Computed values

HfTi3Sn2C2 (P3m1) was studied in r2SCAN, where its ε″ (interband, 3 eV) equals 15 and its ε″ (interband, 5 eV) equals 13.
Experiment gives Nb2PS10 (P21212) a volume of 24.67 Å³/atom (293 K, diffraction). Nb₂PS₁₀ (P2₁2₁2, No. 18) was studied in r2SCAN+rVV10, where its average volume per atom equals 24.9 Å³ per atom.
HgInAlTe₄ (I4̄, No. 82) was studied in HSE06, where its theoretical minimum direct band gap equals 1.79 eV, its theoretical band gap including spin-orbit coupling equals 1.49 eV and its theoretical Eg^dir (with SOC) equals 1.49 eV.
Within r2SCAN+rVV10, Y4AsPTe2 (P2/m) is found to have a Bader volume averaged over Y sites of 16.1 Å3, a Bader volume averaged over As sites of 33.6 Å3, a Bader volume averaged over P sites of 32.0 Å3 and a Bader volume averaged over Te sites of 39.6 Å3.
CrPd₁₄Ge (P4/mmm, No. 123) was studied in r2SCAN, where its absolute value of eQV_zz/h at the germanium nucleus equals 10.2 MHz and its highest ν_NQR(Ge) equals 1.70 MHz.
Within r2SCAN+rVV10, Tl₃NpSb₃S₈ (R3̄m, No. 166) is found to have a theoretical minimum direct band gap of 0.47 eV and a theoretical band gap including spin-orbit coupling of 0.34 eV.
Ir (R-3m) was studied in r2SCAN, where its energy width ΔE of the hyperbolic window equals 0.00 eV and its interband ε2 averaged over 800–2500 nm equals 47.
Fe₂Co₃Zn (Cmmm, No. 65) was studied in r2SCAN, where its R at λ = 450 nm equals 54 %, its R at λ = 550 nm equals 55 %, its R at λ = 633 nm equals 60 % and its R at λ = 650 nm equals 61 %.
Within r2SCAN+U, Pb2Mn3(HPO4)2(PO4)2 (P21/c) is found to have a single-crystal elastic constant C11 of 73.2 GPa, a single-crystal elastic constant C12 of 40.7 GPa, a single-crystal elastic constant C13 of 44.4 GPa, a single-crystal elastic constant C22 of 80.7 GPa, a single-crystal elastic constant C23 of 59.7 GPa and a single-crystal elastic constant C33 of 138 GPa.
Measurements on CdIn2O4 (Fd-3m) find a density of 6.92 g/cm³ (spinel, powder). spinel CdIn₂O₄ was studied in r2SCAN, where its G equals 47.7 GPa, its Young's modulus equals 129 GPa, its Poisson coefficient equals 0.35, its mass density equals 6.93 g/cc, its bulk modulus under hydrostatic loading equals 147 GPa and its elastic anisotropy (universal index) equals 0.68.
Within r2SCAN, RhPd2Sb6 (P-31m) is found to have a Fermi-level DOS including spin-orbit effects of 0.39 per eV per atom.
Within r2SCAN, ZrNi₄Al (F4̄3m, No. 216) is found to have an average volume per atom of 12.7 Å³ per atom.